At the r²SCAN level, LaPtCuIn2 (P4/nmm) shows an interband contribution to ε2 at 0.5 eV of 74, an interband contribution to ε2 at 0.75 eV of 41, an interband contribution to ε2 at 1 eV of 28, an interband contribution to ε2 at 1.25 eV of 22, an interband contribution to ε2 at 1.5 eV of 18 and an interband contribution to ε2 at 2 eV of 13.
At the r²SCAN level, La₁₂Ir₅Pt₂ (C2/m) shows a ⟨q_Bader⟩(La) of 1.20 e, a ⟨q_Bader⟩(Ir) of -2.16 e and a ⟨q_Bader⟩(Pt) of -1.78 e.
At the r²SCAN level, Mg₂Rh₄Si₃ (Cmce) shows a volume-specific absorption cross-section σ_abs/V of a small sphere in H₂O (400–700 nm) of 18 μm²/μm³ and a volume-specific absorption cross-section σ_abs/V of a small sphere in H₂O (700–1350 nm) of 6.1 μm²/μm³.
At the r2SCAN+rVV10 level, palladium(II) iodate (Pbca) shows a V/N of 14 Å3/atom. As measured, Pd(IO3)2 (Pbca) has a volume of 14.76 Å³/atom (293 K, diffraction).